We ran DFT-PBE on Ta3C2 (tantalum carbide) (space group C2/m) and found that its volume per atom is 12.9 Å^3/atom.
We ran DFT (r2SCAN) on Co2ZnIn5 intermetallic (space group Pnnm) and found that its volume per atom is 19.6 Å^3/atom.
We ran r2SCAN+rVV10 on LaZrF7 (space group Pmmn) and found that its volume per atom is 14.1 Å^3/atom.
When RbFeS2 (rubidium iron sulfide) (space group C2/c) is calculated with r2SCAN+rVV10, the volume per atom is 26.1 Å^3/atom.
When Pm2MgO4 (space group Pbam) is calculated with DFT (r2SCAN), the volume per atom is 13.4 Å^3/atom.
When Hf2V3Ru intermetallic (space group P63/mmc) is calculated with DFT (r2SCAN), the volume per atom is 16.1 Å^3/atom.
When Cs2Ag2TiTe4 (cesium silver titanium telluride) (space group C222) is calculated with DFT-PBE, the volume per atom is 37.3 Å^3/atom.
We ran hybrid DFT (HSE06) on CsBiO2 (cesium bismuth oxide) (space group C2/c) and found that its volume per atom is 25.3 Å^3/atom.
When Na2CuBe3P3 (sodium copper beryllium phosphide) (space group R3m) is calculated with r2SCAN+rVV10, the volume per atom is 15.7 Å^3/atom.
We ran r2SCAN+rVV10 on LiPtAuZn (space group I4/mmm) and found that its volume per atom is 14.2 Å^3/atom.
When O3PRb (space group Pnma) is calculated with hybrid DFT (HSE06), the volume per atom is 18.3 Å^3/atom. In the lab, O3PRb (P21/c) shows a volume of 16.50 Å³/atom (diffraction).
When CoLi4O6Te (space group C2) is calculated with r2SCAN+U, the volume per atom is 9.3 Å^3/atom.
When AgCuO6Se2 (space group P21/c) is calculated with DFT (r2SCAN), the volume per atom is 12.7 Å^3/atom.
We ran DFT (r2SCAN) on BCCaF5O2 (space group C2221) and found that its volume per atom is 15.3 Å^3/atom.
We ran DFT (r2SCAN) on SrCaCd intermetallic (space group P42/mcm) and found that its volume per atom is 37.7 Å^3/atom.
When Cs3LuBr6 (cesium lutetium bromide) (space group P21/c) is calculated with DFT-PBE, the volume per atom is 45.2 Å^3/atom.
We ran HSEsol on KLuI4 (potassium lutetium iodide) (space group P2/c) and found that its volume per atom is 44.8 Å^3/atom.
We ran DFT-PBE on Sr8Fe3N8 (strontium iron nitride) (space group C2/m) and found that its volume per atom is 19.0 Å^3/atom. Measurements on it find a volume of 18.96 Å³/atom (295 K, diffraction).
We ran DFT (r2SCAN) on LaTc3Si2 (lanthanum technetium silicide) (space group P6/mmm) and found that its volume per atom is 17.3 Å^3/atom.
We ran DFT (r2SCAN) on GdScTa2B6 (space group Amm2) and found that its volume per atom is 11.2 Å^3/atom.
We ran r2SCAN+rVV10 on Cu2S (copper sulfide) (space group R-3m) and found that its volume per atom is 14.5 Å^3/atom. When Cu2S (P43212) is measured, the volume is 15.02 Å³/atom (diffraction).
We ran DFT (r2SCAN) on USiSe (space group I4/mmm) and found that its volume per atom is 21.7 Å^3/atom.
When CsZnFeSe3 (cesium zinc iron selenide) (space group Ama2) is calculated with r2SCAN+rVV10, the volume per atom is 28.4 Å^3/atom.
When Li2BaSrI6 (lithium barium strontium iodide) (space group Amm2) is calculated with DFT (r2SCAN), the volume per atom is 35.9 Å^3/atom.
When CaPdF4 (space group I4/mcm) is calculated with DFT (r2SCAN), the volume per atom is 13.4 Å^3/atom.
When WN2 (tungsten nitride) (space group P63/mmc) is calculated with DFT (r2SCAN), the volume per atom is 9.5 Å^3/atom. In the lab, WN2 (R-3m) shows a volume of 13.18 Å³/atom (diffraction).
We ran r2SCAN+rVV10 on BrGaSe (space group P3m1) and found that its volume per atom is 27.3 Å^3/atom.
We ran r2SCAN+rVV10 on LaSb2 (lanthanum antimonide) (space group Cmce) and found that its volume per atom is 30.7 Å^3/atom.
We ran DFT (r2SCAN) on Tl2CO3·H2O (space group Cm) and found that its volume per atom is 14.7 Å^3/atom.
When PbAl2O4 (lead aluminum oxide) (space group Amm2) is calculated with DFT-PBE, the volume per atom is 14.0 Å^3/atom. Experiment gives PbAl2O4 (P1) a volume of 14.14 Å³/atom (diffraction).
We ran DFT (r2SCAN) on Cr2Be3Si (chromium beryllium silicide) (space group Cmcm) (without spin polarization) and found that its volume per atom is 9.4 Å^3/atom.
When As4GeTe4 (space group P-3m1) is calculated with r2SCAN+rVV10, the volume per atom is 26.4 Å^3/atom.